{"formula": "Pt3Sn", "sg": "Pmmn", "case": "spin polarisation off", "xc": "r2SCAN meta-GGA", "volume [Å³ per atom]": 16.4, "experiment": "Pt3Sn (Pm-3m): volume = 16.00 Å³/atom (diffraction)"}
{"formula": "NaGa4", "sg": "I4/mmm", "xc": "r²SCAN+rVV10", "volume [Å³ per atom]": 19.3, "experiment": "volume = 20.17 Å³/atom (diffraction)"}
{"formula": "ScAlCO", "sg": "R-3m", "xc": "r²SCAN+rVV10", "volume [Å³ per atom]": 11.5, "experiment": "volume = 11.55 Å³/atom (293 K, diffraction)"}
{"formula": "TlTiWO5F", "sg": "Ima2", "xc": "r²SCANh", "volume [Å³ per atom]": 15.0}
{"formula": "Ru3Rh", "sg": "P6_3/mmc", "xc": "r2SCAN meta-GGA", "volume [Å³ per atom]": 13.5}
{"formula": "Th4GeAs3", "sg": "Pm-3m", "xc": "r2SCAN meta-GGA", "volume [Å³ per atom]": 27.4}
{"formula": "Hf3NiO", "sg": "Cmcm", "xc": "r2SCAN meta-GGA", "volume [Å³ per atom]": 15.4}
{"formula": "Pb2Sb2Te5", "sg": "P-3m1", "xc": "r²SCAN+rVV10", "volume [Å³ per atom]": 33.4}
{"formula": "SrV4O8", "sg": "C2/m", "xc": "r²SCAN+U", "volume [Å³ per atom]": 13.6}
{"formula": "Y2Sc2O", "sg": "P4/mmm", "xc": "r2SCAN meta-GGA", "volume [Å³ per atom]": 21.9}
{"formula": "WTe7S16", "sg": "R-3m", "xc": "HSE06+D3", "volume [Å³ per atom]": 22.9}
{"formula": "Ca3Ga3N5", "sg": "P-1", "xc": "r2SCAN meta-GGA", "volume [Å³ per atom]": 13.8}
{"formula": "AgHg2InSe4", "sg": "Cm", "xc": "r²SCAN+rVV10", "volume [Å³ per atom]": 28.2}
{"formula": "Sr2HgIn3", "sg": "P3m1", "xc": "r2SCAN meta-GGA", "volume [Å³ per atom]": 29.7}
{"formula": "LaRh3Ge2", "sg": "P6/mmm", "xc": "r²SCAN+rVV10", "volume [Å³ per atom]": 17.3}
{"formula": "LaSc17Ir6O36", "sg": "P1", "xc": "r²SCANh", "volume [Å³ per atom]": 11.9}